DFT results

Within r2SCANh, Li1 Mo1 S2 (space group P1̄) is found to have a calculated band gap of 1.65 eV.

Within HSE06+D3, Cd1 Te5 Zn4 (space group R3m) is found to have a calculated band gap of 2.02 eV.

In experiments on MgSe (zinc blende, F-43m), the band gap is 4.05 eV (300 K). MgSe (space group Fm-3m) was studied in DD-RSH-CAM with spin-orbit coupling, where its calculated band gap equals 4.27 eV.

Within r2SCAN, Ga2 N1 (space group I4̄2d) is found to have a calculated band gap of 0.00 eV.

In the lab, Cu1 O3 Ta1 (R-3c) shows a band gap of 2.23 eV (powder, diffuse reflectance). Cu1 O3 Ta1 (space group C2/m) was studied in HSE06, where its calculated band gap equals 2.88 eV.

Within r2SCAN, AlSiCN (space group P3m1) is found to have a calculated band gap of 0.84 eV.

Experiment gives NbS2 (P63/mmc) a band gap of 0 eV (a metal, no gap). Within HSE06, 2H-niobium disulfide is found to have a calculated band gap of 0.53 eV.

Within r2SCAN+rVV10, Mg1 Se1 Sn1 (space group P3̄m1) is found to have a calculated band gap of 0.00 eV.

Within HSE06, As6 Ba3 Cu2 Mg1 Mn6 Te2 (space group Imm2) is found to have a calculated band gap of 0.18 eV.

O4 Se1 Te1 (space group Pmc2₁) was studied in HSE06, where its calculated band gap equals 4.16 eV.

Within r2SCAN, MnFe2Ni9 (space group P-3m1) is found to have a calculated band gap of 0.00 eV.

Within HSE06+D3, Ag1 O5 P1 Ru1 (space group C2/c) is found to have a calculated band gap of 1.82 eV.

In4 O5 W1 (space group P2₁/c) was studied in r2SCAN+rVV10, where its calculated band gap equals 0.00 eV.

Within r2SCAN+U, Be4 Mn1 O5 (space group R3m) is found to have a calculated band gap of 2.48 eV.

vanadyl arsenate (space group Cc) was studied in DD-r2SCANH with spin-orbit coupling, where its calculated band gap equals 5.59 eV.

Within r2SCAN+rVV10, Cu3 Ga3 In2 P2 S6 (space group P4̄m2) is found to have a calculated band gap of 0.66 eV.

Within HSE06, orthorhombic LaInO3 (space group Pnma) is found to have a calculated band gap of 4.31 eV.

Experiment gives SiO2 (quartz, P3121) a band gap of 9.0 eV (approximate). SiO2 (space group Ama2) was studied in an optimally tuned hybrid, where its calculated band gap equals 10.22 eV.

Within HSE06, Cl6 Mn1 Pd1 (space group R3̄) is found to have a calculated band gap of 1.89 eV.

Within r2SCAN+rVV10, Cu2 Ru1 S3 (space group Pca2₁) is found to have a calculated band gap of 0.43 eV.

In the lab, Be3N2 (Ia-3) shows a band gap of 3.8 eV (film, ellipsometry). beryllium nitride (space group P3̄m1) was studied in r2SCAN, where its calculated band gap equals 4.94 eV.

NiNb2N4 (space group P2/c) was studied in r2SCAN, where its calculated band gap equals 0.70 eV.

Experimentally, BaF2 (Fm-3m) has a band gap of 10.5 eV. Within r2SCAN, fluorite-type barium fluoride is found to have a calculated band gap of 7.41 eV.

Co1 Ni1 O2 (space group R3̄m) was studied in r2SCAN+U, where its calculated band gap equals 2.67 eV.

Within r2SCAN, Be2 Co1 Ir1 (space group Fm3̄m) (non-spin-polarized) is found to have a calculated band gap of 0.00 eV.

Experiment gives CuZn (Pm-3m) a band gap of 0 eV (metallic, no gap). Within r2SCAN, CuZn (space group P213) is found to have a calculated band gap of 0.00 eV.

Experimentally, In1 Nb3 (Pm-3n) has a band gap of 0 eV (a metal, no gap). In1 Nb3 (space group P4/mmm) was studied in r2SCAN, where its calculated band gap equals 0.00 eV.

Ag2 F6 Li1 (space group P321) was studied in HSE06, where its calculated band gap equals 1.36 eV.

Within r2SCAN+rVV10, Ag4WTe4 (space group P-1) is found to have a calculated band gap of 0.00 eV.

Within r2SCAN, F5 K3 Sr1 (space group P2₁/m) is found to have a calculated band gap of 6.27 eV.

In experiments on BeTe (zinc blende, F-43m), the band gap is 2.8 eV (300 K, indirect, optical reflection). wurtzite beryllium telluride (space group P6₃mc) was studied in r2SCAN+rVV10, where its calculated band gap equals 2.51 eV.

Within HSE06, Li1 O6 V1 W1 (space group P1̄) is found to have a calculated band gap of 4.46 eV.